Relaxed structures from a DFT study of Pt on Ta's site in LiTaO3 (R3c)

They can include metastable forms and reference structures, such as a clean host or a free molecule. Learned potentials proposed many of the starting structures, and made any amorphous part.

A periodic cell (Li38O114PtTa37, atomic moments summing to 0.9 μB), relaxed in r2SCAN:
190
Lattice="7.706 10.3812 4.6005 12.8434 -1.483 -4.6005 -5.1374 11.8642 -4.6005" pbc="T T T"
Li 7.711 10.39 -9.169
O 8.358 8.945 -7.497
O 6.136 10.533 -7.499
O 8.625 11.672 -7.504
Li 5.154 8.893 -6.861
Li 10.269 8.904 -6.872
Li 7.705 13.341 -6.866
Pt 7.706 10.386 -6.265
Ta 10.276 5.932 -6.182
Ta 2.569 10.378 -6.179
Ta 10.275 14.832 -6.182
O 12.202 3.017 -5.225
O 9.273 4.611 -5.222
O 6.786 5.72 -5.224
O 11.923 5.728 -5.224
O 4.505 7.463 -5.228
O 9.63 7.466 -5.227
O 1.564 9.056 -5.224
O 6.731 9.052 -5.191
O 11.827 9.072 -5.229
O -0.921 10.175 -5.223
O 4.211 10.178 -5.22
O 9.33 10.214 -5.193
O 1.926 11.915 -5.224
O 7.033 11.882 -5.197
O 12.204 11.917 -5.225
O 4.132 13.509 -5.223
O 9.273 13.509 -5.227
O 6.781 14.61 -5.229
O 11.922 14.622 -5.222
O 9.632 16.364 -5.225
O 11.842 17.956 -5.222
Li 10.278 2.97 -4.567
Li 2.579 7.417 -4.567
Li 7.714 7.423 -4.597
Li 12.837 7.424 -4.57
Li 0.003 11.861 -4.567
Li 5.132 11.851 -4.582
Li 10.266 11.877 -4.594
Li 7.705 16.303 -4.569
Li 12.84 16.31 -4.567
Ta 10.274 0.008 -3.88
Ta 7.706 4.45 -3.88
Ta 12.849 4.452 -3.885
Ta -0.002 8.894 -3.883
Ta 5.173 8.907 -3.899
Ta 10.253 8.909 -3.892
Ta -2.564 13.345 -3.878
Ta 2.567 13.346 -3.88
Ta 7.7 13.325 -3.895
Ta 12.841 13.347 -3.879
Ta 10.272 17.799 -3.881
Ta 15.402 17.794 -3.877
O 8.629 -0.207 -2.923
O 5.779 1.532 -2.919
O 10.924 1.529 -2.922
O 3.569 3.124 -2.917
O 8.71 3.123 -2.924
O 13.847 3.128 -2.922
O 6.058 4.24 -2.92
O 11.2 4.24 -2.925
O 3.213 5.978 -2.924
O 8.353 5.977 -2.919
O 13.485 5.986 -2.926
O 1.005 7.577 -2.923
O 6.144 7.566 -2.919
O 11.269 7.585 -2.924
O -1.649 8.693 -2.924
O 3.503 8.688 -2.927
O 8.626 8.693 -2.91
O 13.763 8.693 -2.924
O 0.642 10.43 -2.924
O 5.78 10.434 -2.91
O 10.92 10.435 -2.929
O 16.057 10.431 -2.918
O -1.57 12.022 -2.921
O 3.569 12.027 -2.919
O 8.708 12.019 -2.92
O 13.848 12.025 -2.917
O 0.918 13.142 -2.926
O 6.052 13.14 -2.927
O 11.196 13.142 -2.922
O 16.335 13.14 -2.917
O -1.923 14.882 -2.925
O 3.21 14.882 -2.92
O 8.344 14.867 -2.927
O 13.489 14.88 -2.927
O 1.003 16.476 -2.914
O 6.139 16.472 -2.923
O 11.276 16.474 -2.923
O 16.413 16.475 -2.921
O 3.49 17.59 -2.917
O 8.626 17.585 -2.925
O 13.762 17.591 -2.924
O 10.923 19.328 -2.922
Li 7.704 1.481 -2.266
Li 0.003 5.933 -2.267
Li 5.136 5.929 -2.265
Li 10.277 5.932 -2.269
Li 15.409 5.934 -2.267
Li 2.573 10.375 -2.273
Li 7.702 10.379 -2.278
Li 12.842 10.379 -2.267
Li 0 14.83 -2.265
Li 5.136 14.828 -2.267
Li 10.27 14.827 -2.27
Li 15.412 14.828 -2.266
Li 7.705 19.274 -2.267
Ta -0.002 2.965 -1.58
Ta 5.137 2.965 -1.578
Ta 10.27 2.969 -1.582
Ta 2.581 7.426 -1.589
Ta 7.7 7.411 -1.58
Ta 12.835 7.417 -1.585
Ta 17.984 7.412 -1.579
Ta 0.005 11.866 -1.581
Ta 5.14 11.867 -1.58
Ta 10.278 11.858 -1.583
Ta 15.412 11.862 -1.578
Ta 2.57 16.313 -1.577
Ta 7.707 16.303 -1.585
Ta 12.841 16.305 -1.579
Ta 5.137 20.765 -1.579
O 1.923 0.051 -0.619
O 4.132 1.641 -0.611
O 1.64 2.754 -0.607
O 6.784 2.761 -0.622
O 4.494 4.497 -0.619
O 9.63 4.497 -0.62
O 1.571 6.101 -0.625
O 6.703 6.087 -0.617
O 11.84 6.09 -0.621
O 4.221 7.209 -0.617
O 9.352 7.204 -0.621
O 14.486 7.209 -0.623
O 7.063 8.947 -0.618
O 12.199 8.95 -0.621
O 17.349 8.944 -0.607
O 1.927 8.953 -0.624
O 4.135 10.547 -0.617
O 9.273 10.54 -0.619
O 14.413 10.541 -0.618
O 19.55 10.539 -0.617
O 1.649 11.66 -0.62
O 6.786 11.659 -0.617
O 11.925 11.655 -0.622
O 17.066 11.656 -0.611
O 4.493 13.402 -0.62
O 9.634 13.394 -0.625
O 14.77 13.394 -0.621
O 1.569 14.992 -0.619
O 6.704 14.988 -0.619
O 11.842 14.984 -0.62
O 4.216 16.109 -0.618
O 9.356 16.104 -0.623
O 7.065 17.84 -0.625
O 1.926 17.851 -0.613
O 4.133 19.453 -0.604
O 1.65 20.561 -0.614
Li 7.706 4.447 0.039
Li 2.567 4.451 0.032
Li 5.138 8.9 0.034
Li 10.273 8.895 0.034
Li 15.414 8.895 0.035
Li 2.571 13.348 0.037
Li 7.709 13.345 0.035
Li 12.845 13.343 0.037
Li 5.139 17.799 0.033
Ta 5.137 5.933 0.722
Ta 10.273 5.934 0.721
Ta 2.569 10.381 0.722
Ta 7.705 10.381 0.721
Ta 12.842 10.379 0.722
Ta 5.136 14.829 0.721
Ta 10.273 14.826 0.72
O 3.489 5.729 1.677
O 5.785 7.466 1.682
O 10.916 7.466 1.682
O 3.573 9.061 1.686
O 8.709 9.059 1.683
O 13.844 9.057 1.678
O 6.058 10.174 1.681
O 11.194 10.176 1.68
O 8.349 11.914 1.681
O 6.138 13.506 1.684
O 8.626 14.621 1.68
O 5.783 16.364 1.676
Li 7.709 7.415 2.339
Li 5.137 11.861 2.338
Li 10.272 11.863 2.338

A periodic cell (Li38O114PtTa37, charge +2, atomic moments summing to 2.7 μB), relaxed in r2SCAN:
190
Lattice="7.706 10.3812 4.6005 12.8434 -1.483 -4.6005 -5.1374 11.8642 -4.6005" pbc="T T T"
O 8.368 8.967 -7.487
O 6.149 10.514 -7.487
O 8.598 11.662 -7.488
Li 5.092 8.881 -6.903
Li 10.305 8.866 -6.907
Li 7.715 13.392 -6.898
Pt 7.706 10.381 -6.279
Ta 10.28 5.929 -6.186
Ta 2.565 10.376 -6.186
Ta 10.273 14.835 -6.186
O 9.631 7.499 -5.253
O 4.247 10.157 -5.252
O 9.242 13.489 -5.252
O 12.194 3.017 -5.22
O 9.274 4.621 -5.215
O 6.796 5.717 -5.217
O 11.919 5.735 -5.215
O 4.537 7.488 -5.23
O 1.576 9.056 -5.213
O 6.808 9.064 -5.243
O 11.8 9.083 -5.226
O -0.915 10.178 -5.219
O 9.296 10.263 -5.244
O 7.014 11.819 -5.245
O 1.934 11.905 -5.217
O 12.202 11.926 -5.218
O 4.122 13.502 -5.216
O 6.785 14.574 -5.229
O 11.912 14.619 -5.216
O 9.625 16.353 -5.215
O 11.842 17.95 -5.217
Li 10.275 2.978 -4.569
Li 2.574 7.405 -4.571
Li 7.746 7.373 -4.568
Li 12.849 7.422 -4.571
Li 5.087 11.85 -4.569
Li 0.011 11.857 -4.569
Li 10.291 11.918 -4.561
Li 7.696 16.312 -4.571
Li 12.833 16.305 -4.569
Ta 10.26 0.026 -3.903
Ta 7.709 4.444 -3.878
Ta 12.828 4.451 -3.872
Ta 0.009 8.908 -3.872
Ta 5.086 8.9 -3.861
Ta 10.296 8.852 -3.861
Ta -2.54 13.345 -3.903
Ta 2.561 13.344 -3.877
Ta 7.733 13.388 -3.861
Ta 12.844 13.352 -3.877
Ta 10.278 17.781 -3.872
Ta 15.395 17.769 -3.903
O 8.607 8.7 -2.963
O 5.798 10.441 -2.963
O 10.903 10.425 -2.95
O 8.711 12.004 -2.961
O 8.638 -0.214 -2.92
O 5.772 1.529 -2.92
O 10.936 1.507 -2.903
O 3.566 3.126 -2.913
O 8.716 3.112 -2.921
O 13.846 3.135 -2.924
O 6.059 4.238 -2.915
O 11.19 4.229 -2.912
O 3.21 5.991 -2.928
O 8.351 5.979 -2.925
O 13.479 5.982 -2.917
O 1.008 7.582 -2.914
O 6.143 7.591 -2.947
O 11.258 7.556 -2.91
O -1.641 8.686 -2.926
O 3.482 8.717 -2.912
O 13.755 8.684 -2.927
O 0.635 10.44 -2.913
O 16.058 10.425 -2.916
O -1.597 12.021 -2.901
O 3.569 12.024 -2.923
O 13.848 12.028 -2.913
O 0.904 13.14 -2.922
O 6.07 13.13 -2.949
O 11.195 13.142 -2.925
O 16.339 13.134 -2.919
O -1.937 14.872 -2.92
O 3.208 14.879 -2.916
O 8.375 14.872 -2.913
O 13.495 14.892 -2.923
O 1.005 16.482 -2.918
O 6.15 16.469 -2.926
O 11.291 16.476 -2.91
O 16.415 16.487 -2.919
O 3.492 17.594 -2.915
O 8.629 17.582 -2.916
O 13.776 17.617 -2.902
O 10.911 19.324 -2.926
Li 7.698 1.474 -2.263
Li -0.002 5.933 -2.265
Li 5.135 5.937 -2.273
Li 15.41 5.928 -2.266
Li 7.705 10.38 -2.28
Li 12.837 10.375 -2.273
Li -0.004 14.839 -2.263
Li 5.143 14.827 -2.273
Li 15.422 14.826 -2.263
Li 7.707 19.278 -2.266
Li 10.267 5.912 -2.247
Li 2.555 10.395 -2.248
Li 10.293 14.832 -2.247
Ta -0.009 2.97 -1.581
Ta 5.141 2.976 -1.585
Ta 10.258 2.958 -1.574
Ta 2.554 7.397 -1.561
Ta 7.7 7.416 -1.583
Ta 12.865 7.408 -1.561
Ta 17.98 7.404 -1.582
Ta 0.003 11.88 -1.574
Ta 5.142 11.867 -1.583
Ta 10.276 11.857 -1.582
Ta 15.401 11.861 -1.585
Ta 2.577 16.302 -1.586
Ta 7.699 16.333 -1.56
Ta 12.857 16.3 -1.574
Ta 5.147 20.766 -1.582
O 1.919 0.052 -0.619
O 4.129 1.639 -0.603
O 1.627 2.748 -0.597
O 6.778 2.755 -0.617
O 4.49 4.494 -0.618
O 9.636 4.487 -0.613
O 1.561 6.086 -0.614
O 6.695 6.098 -0.632
O 11.841 6.094 -0.617
O 4.214 7.21 -0.622
O 9.348 7.206 -0.628
O 14.499 7.206 -0.615
O 1.928 8.946 -0.619
O 7.063 8.949 -0.631
O 12.2 8.943 -0.623
O 17.357 8.934 -0.598
O 4.136 10.547 -0.627
O 9.271 10.54 -0.63
O 14.415 10.539 -0.615
O 19.548 10.533 -0.615
O 11.923 11.647 -0.634
O 1.637 11.658 -0.612
O 6.788 11.656 -0.631
O 17.067 11.653 -0.605
O 4.503 13.4 -0.634
O 9.636 13.392 -0.628
O 14.776 13.391 -0.618
O 1.567 14.998 -0.616
O 6.707 14.992 -0.62
O 11.847 14.999 -0.61
O 4.216 16.111 -0.617
O 9.352 16.104 -0.618
O 1.925 17.852 -0.606
O 7.06 17.852 -0.616
O 4.136 19.463 -0.595
O 1.654 20.56 -0.616
Li 2.561 4.444 0.038
Li 7.702 4.452 0.034
Li 5.139 8.9 0.032
Li 10.272 8.896 0.033
Li 15.42 8.891 0.038
Li 2.575 13.347 0.034
Li 7.709 13.343 0.033
Li 12.842 13.34 0.034
Li 5.138 17.804 0.038
Ta 5.134 5.932 0.72
Ta 10.276 5.933 0.726
Ta 2.568 10.377 0.726
Ta 7.705 10.38 0.719
Ta 12.843 10.378 0.72
Ta 5.138 14.831 0.72
Ta 10.27 14.83 0.726
O 3.487 5.72 1.684
O 5.782 7.461 1.681
O 10.917 7.462 1.686
O 3.571 9.06 1.689
O 8.714 9.063 1.68
O 13.851 9.059 1.685
O 6.059 10.168 1.679
O 11.196 10.176 1.681
O 8.343 11.915 1.678
O 6.137 13.507 1.683
O 8.628 14.623 1.687
O 5.778 16.366 1.684
Li 7.71 7.421 2.322
Li 5.14 11.854 2.323
Li 10.264 11.862 2.323
Li 7.704 10.38 4.531

A periodic cell (Li16O48PtTa15, charge +3, net moment 2 μB), relaxed in HSE06 with forces of up to 0.18 eV/Å left:
80
Lattice="5.1374 -8.8982 0 -5.1374 -8.8982 0 -5.1374 -2.9661 -9.201" pbc="T T T"
Li -2.69 -16.367 -9.177
Li -7.669 -16.272 -9.168
Li -5.099 -11.904 -9.151
Ta -5.213 -6.076 -8.61
Ta -5.13 -14.823 -8.502
Ta -7.721 -10.381 -8.459
Ta -2.552 -10.397 -8.467
O -4.255 -19.447 -7.477
O -4.077 -16.087 -7.524
O -6.742 -15.112 -7.519
O -1.576 -14.966 -7.452
O -4.56 -13.284 -7.519
O -1.525 -11.754 -7.515
O -6.761 -11.676 -7.454
O -4.195 -10.623 -7.51
O -1.918 -8.905 -7.469
O -7.087 -8.829 -7.52
O -4.12 -7.202 -7.518
O -4.362 -4.38 -7.369
Li -5.096 -17.676 -6.997
Li -2.663 -13.355 -6.991
Li -7.513 -13.449 -6.913
Li -5.139 -8.914 -6.852
Pt 0.015 -11.854 -6.3
Ta -2.537 -16.304 -6.177
Ta -5.139 -11.835 -6.179
Ta -2.584 -7.435 -6.185
O -3.602 -17.58 -5.216
O -3.147 -14.734 -5.215
O -6.197 -13.151 -5.216
O -0.841 -13.181 -5.181
O -3.512 -12.111 -5.203
O -0.745 -10.459 -5.213
O -5.755 -10.317 -5.214
O -3.585 -8.719 -5.216
O -0.927 -7.696 -5.208
O -6.062 -7.629 -5.206
O -3.161 -5.853 -5.245
O -3.551 -3.006 -5.179
Li -5.137 -14.823 -4.821
Li -2.529 -19.161 -4.55
Li -2.691 -10.416 -4.527
Li -5.06 -6.007 -4.537
Ta -5.136 -8.888 -3.873
Ta -2.679 -13.356 -3.813
Ta 0.04 -8.816 -3.833
Ta -2.502 -4.539 -3.817
O 0.924 -13.554 -2.969
O -1.941 -11.806 -2.951
O 1.009 -10.228 -2.973
O -1.632 -18.034 -2.915
O -1.578 -14.625 -2.92
O -4.11 -10.183 -2.91
O -1.597 -9.11 -2.908
O 0.695 -7.364 -2.852
O -4.517 -7.349 -2.924
O -1.559 -5.822 -2.864
O -1.937 -2.952 -2.917
O -4.249 -13.542 -2.835
Li -5.157 -11.785 -2.366
Li -2.466 -16.335 -2.256
Li -0.008 -11.872 -2.305
Li -2.622 -7.461 -2.269
Ta -0.015 -14.807 -1.597
Ta -2.551 -10.375 -1.573
Ta 2.56 -10.399 -1.592
Ta 0.024 -6.02 -1.532
O -1.044 -16.116 -0.649
O -0.622 -13.283 -0.633
O -3.588 -11.658 -0.577
O 1.569 -11.698 -0.625
O -0.928 -10.587 -0.611
O -3.205 -8.857 -0.595
O 1.966 -8.873 -0.603
O -1.001 -7.267 -0.559
O -3.536 -6.173 -0.595
O -0.706 -4.456 -0.575
O -0.918 -1.71 -0.614
O 1.62 -6.133 -0.536
Li -5.182 -8.846 -0.284

A periodic cell (Li16O48PtTa15, charge +2, net moment 3 μB), relaxed in HSE06:
80
Lattice="5.1374 -8.8982 0 -5.1374 -8.8982 0 -5.1374 -2.9661 -9.201" pbc="T T T"
Li -7.682 -16.283 -9.164
Li -2.602 -16.317 -9.163
Li -5.114 -11.899 -9.164
Ta -5.138 -14.833 -8.502
Ta -7.722 -10.384 -8.474
Ta -2.562 -10.4 -8.471
Ta -5.131 -5.919 -8.471
O -4.262 -19.464 -7.505
O -4.094 -16.098 -7.52
O -6.76 -15.097 -7.529
O -1.603 -15.001 -7.478
O -4.557 -13.285 -7.529
O -1.562 -11.755 -7.501
O -6.756 -11.682 -7.47
O -4.199 -10.615 -7.51
O -1.915 -8.902 -7.48
O -7.091 -8.846 -7.513
O -4.118 -7.225 -7.503
O -4.449 -4.372 -7.505
Li -5.098 -17.705 -6.954
Li -7.648 -13.43 -6.963
Li -2.669 -13.365 -6.957
Li -5.137 -8.903 -6.854
Pt 0 -11.864 -6.311
Ta -2.543 -16.319 -6.186
Ta -5.149 -11.849 -6.184
Ta -2.578 -7.441 -6.186
O -3.606 -17.598 -5.224
O -3.136 -14.744 -5.22
O -0.832 -13.198 -5.215
O -6.195 -13.147 -5.21
O -3.506 -12.12 -5.221
O -0.738 -10.469 -5.222
O -5.753 -10.325 -5.217
O -3.581 -8.72 -5.21
O -0.921 -7.695 -5.216
O -6.066 -7.641 -5.21
O -3.153 -5.868 -5.23
O -3.561 -3.023 -5.22
Li -5.131 -14.834 -4.668
Li -2.53 -19.184 -4.558
Li -2.664 -10.403 -4.563
Li -5.064 -6.011 -4.568
Ta -5.137 -8.9 -3.869
Ta -2.66 -13.352 -3.825
Ta 0.044 -8.815 -3.822
Ta -2.52 -4.532 -3.824
O 0.917 -13.556 -2.966
O -1.924 -11.806 -2.967
O 1.01 -10.22 -2.96
O -1.643 -18.022 -2.925
O -1.577 -14.633 -2.919
O -4.24 -13.542 -2.868
O -4.119 -10.205 -2.916
O -1.608 -9.112 -2.929
O -4.509 -7.355 -2.928
O 0.673 -7.347 -2.87
O -1.562 -5.8 -2.862
O -1.95 -2.94 -2.933
Li -2.517 -16.328 -2.279
Li 0 -11.866 -2.29
Li -2.604 -7.459 -2.279
Li -0.016 -2.92 -2.279
Ta -0.011 -14.826 -1.586
Ta -2.552 -10.381 -1.587
Ta 2.569 -10.402 -1.586
Ta 0.003 -5.933 -1.478
O -1.019 -16.135 -0.631
O -0.627 -13.293 -0.633
O -3.563 -11.669 -0.597
O 1.564 -11.695 -0.625
O -0.923 -10.596 -0.626
O 1.959 -8.868 -0.605
O -3.175 -8.836 -0.639
O -0.989 -7.249 -0.556
O -3.521 -6.15 -0.596
O 1.642 -6.132 -0.558
O -0.639 -4.407 -0.565
O -0.924 -1.716 -0.633
Li -5.131 -8.901 -0.11

A periodic cell (Li16O48PtTa15, charge +1, net moment 2 μB), relaxed in HSE06 with forces of up to 0.25 eV/Å left:
80
Lattice="5.1374 -8.8982 0 -5.1374 -8.8982 0 -5.1374 -2.9661 -9.201" pbc="T T T"
Li -2.596 -16.315 -9.176
Li -5.122 -11.882 -9.161
Li -2.565 -7.409 -9.177
Ta -5.155 -14.834 -8.49
Ta -7.719 -10.397 -8.467
Ta -2.565 -10.394 -8.482
Ta -5.13 -5.92 -8.471
O -4.228 -19.483 -7.468
O -4.11 -16.103 -7.511
O -6.771 -15.061 -7.513
O -1.612 -15.005 -7.491
O -4.531 -13.288 -7.537
O -6.705 -11.673 -7.497
O -1.553 -11.71 -7.497
O -4.197 -10.607 -7.514
O -1.92 -8.878 -7.511
O -7.086 -8.839 -7.524
O -4.127 -7.235 -7.509
O -4.47 -4.377 -7.497
Li -2.656 -13.347 -6.991
Li -5.111 -17.755 -6.922
Li -5.138 -8.915 -6.869
Li -2.558 -4.445 -6.852
Pt 0.024 -11.881 -6.267
Ta -2.545 -16.314 -6.189
Ta -5.129 -11.869 -6.18
Ta -2.578 -7.444 -6.187
O -3.582 -17.594 -5.213
O -3.127 -14.741 -5.223
O -6.119 -13.175 -5.204
O -0.821 -13.196 -5.189
O -3.462 -12.104 -5.24
O -0.648 -10.471 -5.189
O -5.751 -10.34 -5.218
O -3.574 -8.734 -5.214
O -0.918 -7.701 -5.233
O -6.06 -7.64 -5.221
O -3.159 -5.911 -5.21
O -3.463 -3.171 -5.238
Li -2.587 -10.417 -4.571
Li 2.554 -10.384 -4.607
Li -5.064 -6.026 -4.559
Li -0.027 -5.949 -4.626
Ta -5.146 -8.913 -3.874
Ta -2.586 -4.428 -3.907
Ta -2.65 -13.347 -3.833
Ta 0.035 -8.833 -3.843
O -1.643 -18.014 -2.921
O -1.58 -14.629 -2.916
O 0.911 -13.565 -2.945
O -4.228 -13.523 -2.878
O -1.932 -11.806 -2.945
O -4.132 -10.204 -2.903
O 0.998 -10.201 -2.931
O -1.618 -9.112 -2.933
O -4.519 -7.361 -2.933
O 0.651 -7.335 -2.907
O -1.57 -5.736 -2.893
O -1.941 -2.914 -2.921
Li -0.003 -11.867 -2.307
Li -2.593 -7.417 -2.305
Li 2.597 -7.418 -2.263
Li -0.033 -2.926 -2.253
Ta -0.004 -14.827 -1.588
Ta -2.559 -10.374 -1.583
Ta 2.567 -10.4 -1.586
Ta -0.044 -5.922 -1.532
O -1.023 -16.134 -0.638
O -0.63 -13.296 -0.624
O -3.568 -11.672 -0.599
O 1.559 -11.69 -0.622
O -0.932 -10.589 -0.618
O 1.954 -8.862 -0.609
O -3.189 -8.842 -0.622
O -1.013 -7.246 -0.594
O -3.527 -6.157 -0.591
O 1.608 -6.143 -0.586
O -0.645 -4.396 -0.576
O -0.928 -1.709 -0.621
Li -5.152 -8.899 -0.035

A periodic cell (Li16O48PtTa15, net moment 1 μB), relaxed in HSE06 with forces of up to 0.27 eV/Å left:
80
Lattice="5.1374 -8.8982 0 -5.1374 -8.8982 0 -5.1374 -2.9661 -9.201" pbc="T T T"
Li -10.259 -11.857 -9.176
Li -5.129 -11.864 -9.18
Li -7.704 -7.426 -9.18
Li -2.565 -7.41 -9.184
Ta -5.135 -14.833 -8.48
Ta -7.7 -10.384 -8.483
Ta -2.567 -10.385 -8.483
Ta -5.147 -5.936 -8.481
O -4.195 -19.488 -7.49
O -4.129 -16.136 -7.513
O -6.769 -15.053 -7.516
O -1.634 -15.045 -7.518
O -4.503 -13.305 -7.515
O -6.701 -11.689 -7.515
O -1.546 -11.695 -7.474
O -4.196 -10.606 -7.516
O -1.935 -8.865 -7.513
O -7.071 -8.848 -7.522
O -4.129 -7.235 -7.512
O -4.513 -4.394 -7.479
Li -2.545 -13.351 -6.864
Li -5.136 -8.904 -6.871
Li 0.001 -8.913 -6.876
Li -2.576 -4.443 -6.888
Pt 0.006 -11.861 -6.266
Ta -2.566 -16.321 -6.18
Ta -5.135 -11.87 -6.178
Ta -2.57 -7.421 -6.183
O -3.575 -17.626 -5.217
O -3.188 -14.789 -5.223
O -6.169 -13.162 -5.224
O -0.988 -13.171 -5.177
O -3.517 -12.082 -5.202
O -0.647 -10.394 -5.202
O -5.761 -10.333 -5.225
O -3.572 -8.724 -5.216
O -0.934 -7.653 -5.221
O -6.068 -7.633 -5.214
O -3.192 -5.884 -5.223
O -3.55 -3.153 -5.195
Li -2.578 -19.277 -4.617
Li -2.566 -10.405 -4.587
Li -5.129 -5.913 -4.617
Li 0.007 -5.925 -4.575
Ta -2.514 -13.345 -3.909
Ta -5.138 -8.9 -3.876
Ta -0.004 -8.923 -3.894
Ta -2.591 -4.45 -3.885
O -1.636 -18.016 -2.917
O -1.558 -14.669 -2.904
O -4.182 -13.58 -2.919
O 0.938 -13.57 -2.899
O -1.949 -11.822 -2.894
O -4.134 -10.206 -2.91
O 1.008 -10.216 -2.919
O -1.637 -9.121 -2.924
O -4.501 -7.374 -2.915
O 0.621 -7.392 -2.916
O -1.565 -5.746 -2.912
O -1.936 -2.922 -2.927
Li -5.121 -11.88 -2.31
Li -0.005 -11.873 -2.288
Li -2.562 -7.416 -2.285
Li 2.564 -7.426 -2.291
Ta -0.007 -14.842 -1.577
Ta -2.564 -10.382 -1.578
Ta 2.578 -10.396 -1.583
Ta 0.013 -5.928 -1.601
O -1.001 -16.151 -0.606
O -0.626 -13.305 -0.616
O -3.572 -11.671 -0.589
O 1.569 -11.693 -0.617
O -0.928 -10.594 -0.611
O 1.958 -8.867 -0.604
O -3.191 -8.847 -0.619
O -1.003 -7.228 -0.61
O -3.512 -6.153 -0.598
O 1.638 -6.161 -0.6
O -0.614 -4.399 -0.612
O -0.929 -1.694 -0.605

A periodic cell (Li16O48PtTa15, charge -2, net moment 1 μB), relaxed in HSE06:
80
Lattice="5.1374 -8.8982 0 -5.1374 -8.8982 0 -5.1374 -2.9661 -9.201" pbc="T T T"
Li -5.142 -11.838 -9.197
Li -7.669 -7.424 -9.196
Li -2.584 -7.447 -9.193
Li 0.017 -11.91 -9.064
Ta -5.139 -14.835 -8.475
Ta -7.707 -10.383 -8.479
Ta -2.563 -10.387 -8.472
Ta -5.118 -5.973 -8.5
O -4.359 -4.521 -7.669
O -4.169 -19.481 -7.498
O -4.141 -16.146 -7.508
O -1.628 -15.052 -7.512
O -6.773 -15.04 -7.518
O -4.492 -13.311 -7.512
O -6.685 -11.687 -7.518
O -1.588 -11.695 -7.517
O -4.209 -10.595 -7.516
O -1.927 -8.852 -7.522
O -7.063 -8.846 -7.52
O -4.123 -7.301 -7.531
Li -5.134 -8.905 -6.896
Li -2.611 -4.401 -6.858
Li -2.481 -13.344 -6.848
Li -0.024 -8.98 -6.811
Pt 0.003 -11.874 -6.274
Ta -2.575 -16.314 -6.184
Ta -5.128 -11.873 -6.179
Ta -2.561 -7.407 -6.173
O -3.565 -17.614 -5.207
O -3.201 -14.789 -5.224
O -6.128 -13.174 -5.221
O -1.024 -13.204 -5.172
O -3.509 -12.064 -5.205
O -5.767 -10.335 -5.219
O -3.574 -8.714 -5.208
O -6.072 -7.626 -5.208
O -0.94 -7.549 -5.202
O -3.22 -5.892 -5.224
O -3.472 -3.19 -5.167
O -0.76 -10.154 -5.145
Li 0.004 -14.794 -4.622
Li -2.571 -10.377 -4.585
Li 2.524 -10.393 -4.617
Li 0.013 -5.914 -4.519
Ta -2.491 -13.335 -3.919
Ta -0.051 -8.953 -3.911
Ta -5.143 -8.895 -3.883
Ta -2.614 -4.392 -3.92
O -1.635 -17.999 -2.911
O -1.564 -14.669 -2.886
O -4.182 -13.561 -2.938
O 0.933 -13.569 -2.892
O -1.925 -11.801 -2.913
O -4.135 -10.199 -2.919
O 1.006 -10.205 -2.899
O -4.501 -7.374 -2.912
O 0.632 -7.341 -2.931
O -1.568 -5.739 -2.933
O -1.921 -2.911 -2.906
O -1.645 -9.07 -2.833
Li 0.004 -11.862 -2.31
Li -2.542 -7.378 -2.266
Li 2.523 -7.405 -2.272
Li 0.022 -3.008 -2.276
Ta -0.005 -14.844 -1.576
Ta -2.571 -10.38 -1.578
Ta 2.575 -10.39 -1.582
Ta 0.009 -5.942 -1.65
O -3.566 -11.74 -0.681
O -0.633 -4.412 -0.663
O -0.987 -16.153 -0.601
O -0.626 -13.309 -0.61
O 1.564 -11.693 -0.61
O -0.936 -10.599 -0.597
O -3.208 -8.864 -0.598
O 1.942 -8.859 -0.613
O -1.012 -7.231 -0.621
O 1.64 -6.168 -0.622
O -3.503 -6.147 -0.606
O -0.941 -1.706 -0.617

A periodic cell (Li16O48PtTa15, charge +3, net moment 2 μB), relaxed in DD-RSH-CAM:
80
Lattice="5.1374 -8.8982 0 -5.1374 -8.8982 0 -5.1374 -2.9661 -9.201" pbc="T T T"
Li -2.708 -16.373 -9.182
Li -7.659 -16.275 -9.168
Li -5.105 -11.91 -9.152
Ta -5.212 -6.087 -8.618
Ta -5.129 -14.822 -8.504
Ta -7.727 -10.381 -8.455
Ta -2.543 -10.406 -8.46
O -4.258 -19.442 -7.496
O -4.066 -16.071 -7.528
O -6.729 -15.128 -7.515
O -4.582 -13.28 -7.523
O -1.528 -11.752 -7.523
O -4.182 -10.64 -7.503
O -1.932 -8.908 -7.471
O -7.111 -8.834 -7.513
O -4.109 -7.18 -7.515
O -1.561 -14.978 -7.448
O -6.76 -11.662 -7.448
O -4.34 -4.374 -7.377
Li -5.082 -17.664 -7.029
Li -2.678 -13.352 -7.013
Li -7.471 -13.467 -6.904
Li -5.14 -8.917 -6.847
Pt 0.014 -11.841 -6.321
Ta -2.537 -16.299 -6.179
Ta -5.141 -11.831 -6.18
Ta -2.58 -7.44 -6.186
O -3.611 -17.556 -5.21
O -3.126 -14.732 -5.214
O -0.825 -13.179 -5.18
O -6.21 -13.135 -5.218
O -3.53 -12.13 -5.195
O -0.761 -10.457 -5.214
O -5.743 -10.317 -5.213
O -3.597 -8.704 -5.219
O -0.938 -7.712 -5.203
O -6.072 -7.644 -5.203
O -3.134 -5.861 -5.236
O -3.555 -2.987 -5.17
Li -5.139 -14.818 -4.791
Li -2.523 -19.143 -4.54
Li -2.712 -10.416 -4.53
Li -5.049 -6.018 -4.537
Ta -5.135 -8.887 -3.88
Ta -2.691 -13.359 -3.803
Ta 0.042 -8.807 -3.823
Ta -2.495 -4.544 -3.807
O 0.934 -13.569 -2.971
O -1.962 -11.811 -2.951
O 1.02 -10.206 -2.97
O -1.62 -18.051 -2.914
O -1.578 -14.61 -2.912
O -4.098 -10.169 -2.92
O -1.583 -9.12 -2.894
O -4.537 -7.35 -2.924
O -1.553 -5.815 -2.865
O -1.948 -2.961 -2.904
O -4.251 -13.552 -2.834
O 0.684 -7.36 -2.846
Li -5.151 -11.784 -2.4
Li -2.457 -16.34 -2.269
Li -0.01 -11.87 -2.289
Li -2.633 -7.46 -2.269
Ta -0.016 -14.805 -1.597
Ta -2.554 -10.374 -1.575
Ta 2.561 -10.401 -1.59
Ta 0.022 -6.023 -1.512
O -1.052 -16.103 -0.653
O -0.602 -13.284 -0.63
O 1.557 -11.681 -0.624
O -3.597 -11.649 -0.586
O -0.941 -10.608 -0.61
O -3.194 -8.859 -0.598
O 1.984 -8.875 -0.603
O -1.006 -7.261 -0.555
O -3.544 -6.185 -0.6
O -0.698 -4.467 -0.561
O -0.928 -1.725 -0.61
O 1.609 -6.146 -0.531
Li -5.185 -8.835 -0.332
